First-principles data

GGA-PBE run on ScSbGe₂Te₂ in P4mm, tetragonal finished: near-Fermi-level density of states (DOS, window half-width ≈ 0.2 eV) = 0.478 states/eV per atom
r²SCAN run on rock-salt lithium chloride in Fm3̄m, cubic finished: cell parameter a = 5.082 Å, crystallographic density Dx = 2.146 g/cm^3 [lab value: a = 5.14 Å (300 K), density 2.07 g/cm³ (rock-salt)]
WC run on TiSi2O6 in C222 (remark: doubtful: it includes the strain energy of another functional's geometry) finished: formation energy = -2.8 eV atom⁻¹
PET-OMat-S (machine-learned potential) run on GeBiSbTe4 in C2/m, +2% biaxial strain in the (001) plane, other dimensions held finished: ΔE vs. the undeformed cell = 6.014 meV/atom, average in-plane stress (tensile positive) = 1.573 GPa
GGA-PBE run on TiZrSi₂ in Pmc2₁, orthorhombic finished: formation energy = -0.8 eV atom⁻¹
PET-MAD-S 1.6 (machine-learned potential) run on β-Zr in Im-3m finished: c11 = 55.32 GPa, c12 = 81.16 GPa, c44 = 32.16 GPa
PBE+U run on HgMn₂LiF₇ in Imma, orthorhombic finished: net spin moment = 0.0 μB per atom
GGA-PBE run on SnHfPb₂O₆ in Pmm2, orthorhombic, keeping the Pb₂TiSnO₆ lattice finished: mean nearest-neighbour (NN) spacing = 2.114 Å, average nearest-neighbor distance at the 5-coordinate Hf site = 2.029 Å
GGA-PBEsol run on PbGa₄Si in R3m, rhombohedral, uniaxially strained by +2% along [0001] finished: cell volume per atom = 21 Å3/atom
PET-OMat-S (machine-learned potential) run on Ni3Au5 in P4mm (remark: without LO-TO splitting) finished: highest Γ-point phonon frequency = 230 cm^-1
DFT-LDA run on GeSi₂O₆ in C222, orthorhombic finished: cell volume per atom = 14 Å3/atom
PBE0 run on TaScSr₂O₆ in C2/c, monoclinic, +1.5% (001) biaxial strain finished: calculated direct gap Eg,dir = 5.816 eV